Simulation summary

Formula & Space group & Case & Theory & Remark & Result & experimental value \\
\hline
BaSnO2S & P4/mmm & - & r2SCAN & - & volume 18 Å³/atom & - \\
NbO8Si2Zr & I-4m2, No. 119 & - & PBE & - & volume 11 Å³/atom & - \\
hexagonal antiperovskite Ba3NNa & - & applied [0001]–[1-100] shear of +1.5% & r2SCAN & doubtful: the cell may not be fully relaxed & shortest distance from Na to its first shell of neighbours 4.269 Å; longest distance from Na to its first shell of neighbours 4.515 Å & - \\
LuYAl2O6 & R32 & - & PET-MAD-S 1.6 (machine-learned potential) & - & volume 10 Å³/atom & - \\
Al4CoNiRu2 & R-3m, No. 166 & +3.6% uniaxial deformation along [0001], cell otherwise fixed & PBEsol & - & density of states within about 0.2 eV of the Fermi level 0.233 states/eV per atom & - \\
Li2Se7SrTa2 & I4/mmm, No. 139 & - & PBE & - & density of states within about 0.4 eV of the Fermi level 0.261 states/eV per atom & - \\
AlGa2InO6 & R3, No. 146 & - & PBEsol & - & lattice constant a 5.085 Å; lattice constant c 13.47 Å; density 6.230 g/cm³; mean distance to the nearest neighbour 1.934 Å & - \\
CuAlF4 & Cmmm & - & SevenNet-l3i5 (machine-learned potential) & - & lowest optical phonon at the zone centre (negative if imaginary) 28.48 cm⁻¹ & - \\
ThB6 & Pm-3m & -1.6% biaxial strain in the (001) plane & PBEsol & without LO-TO splitting & highest zone-center phonon 1417 cm-1 & - \\
CGeSn2 & Pmn2_1, No. 31 & - & PET-OMAD-S (machine-learned potential) & - & elastic Debye temperature 299.6 K & - \\
MoS2Se2W & Cm, No. 8 & +0.75% biaxial strain parallel to (100) & PBE+D3(BJ) & - & calculated smallest direct gap 1.393 eV & MoS2Se2W (alloy, P63/mmc): optical gap 1.74 eV (nanostructure, UV-Vis absorbance) \\
CHf2N3V2 & C2/m, No. 12 & +3% biaxial strain parallel to (100) & PBEsol & - & calculated band gap 0.0 eV & - \\
Ba2LaO6Ta & Pmm2, No. 25 & at p = 8 GPa & PET-OMat-S (machine-learned potential) & - & volume 17 Å³/atom & - \\
Mg14NaV & P-6m2, No. 187 & +1.6% biaxial strain parallel to (0001) & MACE-MPA-0 (machine-learned potential) & - & volume 23 Å³/atom & - \\
beta-tin elemental silicon & - & +2% biaxial strain parallel to (001) & GFN1-xTB (tight binding) & - & volume 17 Å³/atom & unstrained Si (Fd-3m): volume 20.02 Å³/atom (298 K, diffraction) \\
Ga2B2N3As & Pmm2 & - & LDA & - & electron effective mass 0.28 m_e & - \\
GaIn3N4 & C2/m, No. 12 & -0.8% biaxial strain parallel to (001) & PET-MAD-S 1.6 (machine-learned potential) & - & volume 12 Å³/atom & - \\
CMo2N3Nb2 & P2/m, No. 10 & uniaxial strain ε = -2% along [010] & PBEsol & - & volume 10 Å³/atom & - \\
CoAu2InSb & P3m1 & - & r2SCAN & doubtful: it includes the strain energy of another functional's geometry & formation energy 0.1 eV/atom & - \\
h-YFO & P6_3/mmc, No. 194 & (0001)-plane biaxial strain: +4.5%, cell clamped out of plane & LDA & not the ground state; doubtful & energy relative to the unstrained cell 41.74 meV/atom; mean in-plane stress, positive in tension 12.23 GPa & - \\
LaMnSi2 & Cmcm & +3.6% biaxial strain in the (100) plane & PBE & - & longest distance from Mn to its first shell of neighbours 2.419 Å; strain normal to the (100) plane -2.885 % & - \\
ZrFe4Al8 & I4/mmm & spins ferromagnetic & PBEsol & - & calculated band gap 0.0 eV & - \\
MoReS3Se & P3m1, No. 156 & +3.6% biaxial strain parallel to (0001) & PBE+D3(BJ) & - & volume 19 Å³/atom & - \\
HgSeSnTe & - & sheet, in-plane uniaxial ε = -1.5%, ⊥ shortest lattice translation & PBE & - & energy relative to the unstrained cell 1.390 meV/atom; uniaxial stress, positive in tension -0.565 N/m & - \\